Calculated properties

optB88-vdW gives rhombohedral In4HgSb4S (space group R3m, #160) a volume per atom of 35.2 A^3/atom.
HSE06+BSE gives monoclinic Si2SO3 (space group C2, #5) a binding energy of the first direct exciton of 1.244 eV, a lowest bright exciton energy of 5.196 eV and a refractive index n at 589 nm with electron-hole interaction of 1.800.
Stillinger-Weber (force field) predicts that rhombohedral ordered HgSe0.75Te0.25 (space group R3m, #160) (-2.4% (11-20) biaxial strain) has an elastic strain energy of 7.902 meV atom⁻¹ and an avg. in-plane stress (+ = tension) of -1.801 GPa.
HISS gives tetragonal ordered Sr2.5Ca0.5MgAg2 (space group I4/mmm, #139) (keeping the BaSr5Mg2Ag4 lattice) an electronic density of states near the Fermi level (within about 0.4 eV) of 0.689 states/eV per atom.
GGA-PBEsol gives tetragonal In4CuNi2 (space group I4/mmm, #139) (remark: without LO-TO splitting) a highest optical phonon frequency at Γ of 210 cm^-1.
PET-OMat-S (machine-learned potential) predicts that orthorhombic ordered Ga0.4Al0.6N (space group Imm2, #44) has a Debye temperature derived from elastic moduli of 767.7 K.
r²SCAN gives cubic ordered MgS0.25Se0.75 (space group Pm-3m, #221) (P = 6 GPa) a calculated band gap Eg of 2.71 eV.
HSE12+SOC gives tetragonal MgBaGe (space group P4/nmm, #129) a calculated band gap Eg of 0.00 eV.
GGA-PBEsol gives CsCl-type RhIn (space group Pm-3m) (-1% biaxial strain in the (001) plane) an electronic density of states near the Fermi level (within about 0.2 eV) of 0.462 states/eV per atom, a Fermi velocity averaged over the Fermi surface of 4.926 10⁵ m/s, an elastic strain energy of -1.996 meV atom⁻¹ and an avg. in-plane stress (+ = tension) of 1.049 GPa.
optB86b-vdW gives triclinic copper metavanadate (space group P-1, #2) a maximum atom-resolved spin moment of 0.546 μ_B. In the lab, CuV2O6 (P-1) shows an ordered moment of 0.7 μB (triclinic, for Cu, 0 K, powder neutron diffraction with NMR extrapolation).
r²SCAN gives Ga2AsSb (space group P3m1) (at 6 GPa) a unit-cell parameter a of 4.048 Å, a length of lattice vector c of 13.38 Å, a crystal density of 5.879 g/cc, an average distance from each atom to its closest neighbor of 2.459 Å, a smallest first-neighbour distance of antimony of 2.529 Å and a maximum first-shell bond length around antimony of 2.587 Å.
MS-B86bl gives tetragonal Sn8Au2PdNi (space group I4/mmm, #139) a ΔEf of -0.26 eV per atom.